First-principles data

At the GW (G₀W₀@r2SCAN) level, half-Heusler HfCoBi (F-43m) shows a theoretical minimum direct band gap of 1.730 eV. According to r2SCANh, CaTa2O6 (P4/mmm) has a theoretical minimum direct band gap of 4.104 eV. At the HSE06 level, zinc-blende CdTe (F-43m) (+0.75% shear strain between [110] and [001]) shows a theoretical minimum direct band gap of 1.497 eV. Measurements on unstrained CdTe (F-43m) find a band gap of 1.56 eV (0 K). According to HSE06, Ba4B2O6BrCl (P3m1) has a theoretical minimum direct band gap of 4.858 eV. According to B3LYP, Mg2BN2Br (C2/c) has a theoretical minimum direct band gap of 5.467 eV. According to RS-DDH+SOC, Pb3GeSSe3 (Cm) has a theoretical minimum direct band gap of 0.606 eV. At the r²SCAN level, Sc2ZnHfO6 (R3) shows a theoretical minimum direct band gap of 4.950 eV. At the SCAN level, KPN2 (Fd-3m) (in the unit cell of RbPN2) shows a theoretical minimum direct band gap of 3.013 eV. According to LDA, SrZnO2 (Pnma) has a theoretical minimum direct band gap of 2.139 eV. Experiment gives SrZnO2 (Pnma) a band gap of 3.95 eV (nanostructure, optical absorption edge). According to TASK, KNa2TlBrCl3 (Pm) ((001) in-plane biaxial strain of -1.5%) has a theoretical minimum direct band gap of 5.638 eV. At the HSE06 level, Ba3STe2 (I4/mmm) shows a theoretical minimum direct band gap of 2.321 eV. According to HSE06, ordered Cs0.25K0.75H (I4/mmm) (external pressure of 4.5 GPa) has a theoretical minimum direct band gap of 3.214 eV. According to TASK, ordered Ga0.4Sc0.4Al0.2N (R3m) (external pressure of 12 GPa) has a theoretical minimum direct band gap of 2.214 eV. According to HSE06, Ag2HfSe3 (Imm2) has a theoretical minimum direct band gap of 2.353 eV. According to HSE06, InTaO4 (C2/m) has a theoretical minimum direct band gap of 5.744 eV. According to LDA, Ga2Al2N3P (Cmm2) ((001) in-plane biaxial strain of +1.5%) has a theoretical minimum direct band gap of 0.337 eV. According to LDA, LaAgZnAs2 (P3m1) (in the unit cell of LaAgZnP2) (remark: doubtful: the gap is so narrow that the bands may be crossed or inverted) has a theoretical minimum direct band gap of 0.441 eV. At the PBEsol level, RbKS (P42/mmc) shows a theoretical minimum direct band gap of 2.121 eV. According to r²SCAN, ordered Rb0.25K0.5Na0.25Cl (P2/m) has a theoretical minimum direct band gap of 5.551 eV. According to evGW@r2SCAN, RbInAsH (P3m1) has a theoretical minimum direct band gap of 1.781 eV. According to r²SCAN, HfZr2TiO8 (Pm) (+2% biaxial strain in the (001) plane) has a theoretical minimum direct band gap of 4.008 eV. According to DD-RSH-CAM, Cs2AuAs (Cmcm) ((001) in-plane biaxial strain of +1.5%) has a theoretical minimum direct band gap of 1.946 eV. According to WC, Ca3S2Se (P-3m1) has a theoretical minimum direct band gap of 2.813 eV. At the vdW-DF3-opt2 level, Sr2GeO4 (Ama2) shows a theoretical minimum direct band gap of 3.188 eV.